{"compound": "Ti2PbC", "space_group": "No. 194", "system": "Mg_Ti, on 1 of 16 sublattice sites", "method": "PBEsol", "substitution energy [eV]": 1.75}
{"compound": "titanium dioxide (TiO2)", "space_group": "No. 62", "system": "(001) slab, 9.0 Å thick film", "method": "rSCAN", "computed band gap [eV]": 2.98, "expt.": "bulk TiO2 (tetragonal): band gap 3.1 eV"}
{"compound": "PdTa2S5Se", "space_group": "No. 8", "method": "PBE+D3(BJ)", "volume [Å³/atom]": 19.1}
{"compound": "TiNb2TaSi4", "space_group": "No. 25", "system": "neutral Ti_Nb (next to 6 Si and 4 Ti), 32-atom cell, μi = μi(pure element)", "method": "PBEsol", "formation energy [eV]": -0.16}
{"compound": "gamma-GaSe", "space_group": "R3m", "system": "sheet, 1 layer", "method": "PBE0@PBE", "electron affinity [eV]": 3.16, "expt.": "GaSe (phase not stated): electron affinity 3.35 eV"}
{"compound": "HfSn2SiO8", "space_group": "No. 2", "method": "MACE-MPA-0 (machine-learned potential)", "bulk modulus [GPa]": 232}
{"compound": "CuAsN2", "space_group": "No. 122", "method": "LDA", "remark": "doubtful", "formation energy [eV/atom]": 0.19}
{"compound": "Cu2S", "space_group": "P43212", "system": "(001) surface, 7.8 Å film", "method": "PET-OMAD-S (machine-learned potential)", "surface energy [J/m2]": 0.60}
{"compound": "FeB-type hafnium monosilicide", "method": "rev-vdW-DF2", "density of states within about 0.2 eV of the Fermi level [states/eV per atom]": 0.215}
{"compound": "SnGe2S3Se3", "space_group": "P31m", "system": "sheet, 2 layers", "method": "HSE06@PBE", "remark": "doubtful", "ionization energy [eV]": 6.04}
{"compound": "HfZrNbN3", "space_group": "No. 44", "system": "Ta_Nb, 20% Ta substitution", "method": "r2SCAN", "lattice constant a [Å]": 3.182, "lattice constant b [Å]": 4.493, "lattice constant c [Å]": 9.628, "mean distance from the doped site to its 6 nearest neighbours [Å]": 2.222, "change in volume per atom [%]": -0.111}
{"compound": "tantalum pentoxide (Ta2O5)", "space_group": "No. 59", "method": "PBE", "volume [Å³/atom]": 14.1, "expt.": "Ta2O5 (Pmmm): volume 12.73 Å³/atom (diffraction)"}
{"compound": "C54 titanium digermanide", "space_group": "No. 70", "system": "(001) slab, 13.1 Å thick film", "method": "r2SCAN", "mean distance to the nearest neighbour [Å]": 2.614, "distance between the film's outermost nuclei [Å]": 11.23, "shortest distance between two atoms [Å]": 2.563}
{"compound": "GaAl2NAs2", "space_group": "No. 44", "system": "(100) slab, 3.8 Å thick film", "method": "LDA", "electron affinity [eV]": 3.61}
{"compound": "GaAlO3", "space_group": "No. 160", "system": "(11-20) slab, 10.8 Å thick film", "method": "TPSS", "remark": "doubtful: it includes the strain energy of another functional's geometry", "surface energy [J/m2]": 1.41}
{"compound": "HfZr5CN5", "space_group": "No. 8", "method": "PET-MAD-S 1.6 (machine-learned potential)", "formation energy [eV/atom]": -1.86}
{"compound": "Mn2NiO3", "space_group": "No. 164", "system": "(10-10) slab, 8.0 Å thick film", "method": "PBEsol", "remark": "doubtful", "net magnetic moment [μB/atom]": 1.29}
{"compound": "zinc-blende HfC", "space_group": "F-43m", "system": "(110) surface, 5.4 Å film", "method": "PBE", "mean distance to the nearest neighbour [Å]": 2.118, "distance between the film's outermost nuclei [Å]": 3.424, "shortest distance between two atoms [Å]": 2.111}
{"compound": "ZrSnSSe3", "space_group": "No. 8", "method": "PBE+D3(BJ)", "volume [Å³/atom]": 24.5}
{"compound": "ilmenite lithium niobate", "system": "(10-11) slab, 13.0 Å thick film", "method": "vdW-DF2", "electron affinity [eV]": 4.09, "expt.": "LiNbO3 (R3c): electron affinity 1.5 eV"}
{"compound": "WMoN2", "space_group": "P3m1", "system": "neutral B interstitial, 36-atom cell", "method": "PBE+rVV10L", "density of states within about 0.4 eV of the Fermi level [states/eV per atom]": 0.571}
{"compound": "MoRu", "space_group": "No. 187", "system": "(11-20) slab, 6.9 Å thick film", "method": "PBEsol", "computed band gap [eV]": 0.00, "expt.": "bulk Mo0.5Ru0.5 (alloy): band gap 0 eV (a metal, no gap)"}
{"compound": "Cs2HgS2", "space_group": "No. 55", "method": "PBE", "remark": "doubtful: it includes the strain energy of another functional's geometry", "formation energy [eV/atom]": -0.86}
{"compound": "1T-niobium disulfide", "space_group": "No. 164", "system": "neutral S_i, biaxially strained by +1% in the (0001) plane, cell of 27 atoms", "method": "PBE+D3(BJ)", "largest shift of a host atom [Å]": 0.232}